Rb2UIBr5 (Cm)
functional: HSE06
maximum magnitude of the atomic-sphere moment μ(U): 1.93 μB

VCl4 (P-1)
functional: HSE06
maximum magnitude of the atomic-sphere moment μ(V): 0.88 μB

C2H14F2Fe2N2O10S2 (P-1)
functional: HSE06
maximum magnitude of the atomic-sphere moment μ(Fe): 3.44 μB

MgCo5MnO12 (P1)
functional: HSE06
maximum magnitude of the atomic-sphere moment μ(Mn): 2.61 μB
maximum magnitude of the atomic-sphere moment μ(Co): 1.04 μB

(H3O)2LiTiF6 (C2/m)
functional: HSE06
maximum magnitude of the atomic-sphere moment μ(Ti): 0.70 μB

KRuO4 (I41/a)
functional: HSE06
maximum magnitude of the atomic-sphere moment μ(Ru): 0.38 μB
observed: ordered moment 0.57 μB (for Ru, 3.5 K, neutron powder diffraction)

Cs2Cu(SeO4)2·4H2O (P21/c)
functional: HSE06
maximum magnitude of the atomic-sphere moment μ(Cu): 0.79 μB

TlMoF4 (C2/c)
functional: HSE06
maximum magnitude of the atomic-sphere moment μ(Mo): 1.71 μB

Cs2Cu2AuI6 (C2/m)
functional: HSE06
maximum magnitude of the atomic-sphere moment μ(Au): 0.22 μB

Mg2CoWO6 (P2_1/c)
functional: HSE06
maximum magnitude of the atomic-sphere moment μ(Co): 2.58 μB

SrV3(BO3)4 (P1)
functional: HSE06
maximum magnitude of the atomic-sphere moment μ(V): 1.48 μB

alpha-AgSO4 (C2/c)
functional: HSE06
maximum magnitude of the atomic-sphere moment μ(Ag): 0.55 μB